VKSe2O8 (C2/m), in the KVS2O8 lattice by sX-LDA => theoretical electronic band gap 3.99 eV
Al3Cu2CoTaScLi (Pm), ε_biax = -0.8% in the (001) plane by r²SCAN => DOS near E_F (about ±0.2 eV) 0.644 states/eV per atom, strain energy E_s 0.920 meV/atom, average in-plane stress (tensile positive) -1.260 GPa
AlMn (Pm-3m), uniaxially strained by -1.5% along [111] by HSE06 => magnetic moment 1.65 Bohr magnetons per atom
PdF2-type CoF2, parallel (FM) spin order by LDA => theoretical electronic band gap 0.00 eV
HfLi2K2S4 (C2/m) by r²SCAN => θ_D^el 327.7 K
HgCsN3O6 (R3) by MACE-MPA-0 (machine-learned potential) (remark: without LO-TO splitting) => maximum zone-center phonon frequency (no LO-TO splitting) 1413 cm⁻¹
Sn4HfS4Se6 (P3m1), ε_biax = +2% in the (0001) plane by rev-vdW-DF2 => optical absorption threshold at 10 per micron 1.511 eV, reflectance R at λ = 589 nm 37.46 %, optical constant n at 589 nm 3.728, optical constant k at λ = 589 nm 1.222, optical constant n at 193 nm 1.308, optical constant k at λ = 193 nm 2.364
Ru3PuB2 (P6/mmm) by r²SCAN => DOS near E_F (about ±0.2 eV) 0.931 states/eV per atom, spin polarization around the Fermi energy 59.18 %, maximum spin magnetic moment on a single atom 4.764 μB
GaAl3BP5 (Cm), uniaxially strained by +2% along [001] by PET-OMat-S+D3(BJ) (machine-learned potential) => average volume per atom 18.4 A^3/atom
V3O4Se2 (P3m1) by HSE06+D3(BJ) (remark: doubtful) => average volume per atom 12.4 A^3/atom
monoclinic Cu2GeS3 by MS0 (remark: doubtful: it includes the strain energy of another functional's geometry) => E_form -0.31 eV atom⁻¹ [lab value: formation enthalpy -214 kJ/mol, or -0.369 eV per atom (by electromotive force measurements)]
Sc5SeS4 (Immm), [100] axis strained by -1.5%, remaining dimensions unchanged by HSE06 => DOS near E_F (about ±0.2 eV) 0.431 states/eV per atom, strain energy E_s 2.100 meV/atom, uniaxial tensile stress (negative in compression) -2.573 GPa
Ti4Si5Ge3 (Cm) by optB88-vdW (remark: doubtful: it includes the strain energy of another functional's geometry) => E_form -0.41 eV atom⁻¹
TiZr4ScGe4 (P4/m) by r²SCAN => DOS near E_F (about ±0.2 eV) 0.850 states/eV per atom, G_H 81.99 GPa, Hill Young's modulus E_H 202.3 GPa, C11 228.4 GPa, C12 74.73 GPa, C13 80.98 GPa
Sc2Pd3ZnSi4 (P-4m2) by vdW-DF3-opt1 => theoretical electronic band gap 0.00 eV
IrAsTe (Pca2_1), uniaxially strained by -0.75% along [010] by HSE06 => first-shell Te bond distance (max.) 2.639 Å, mean transverse strain ε_trans 0.128 %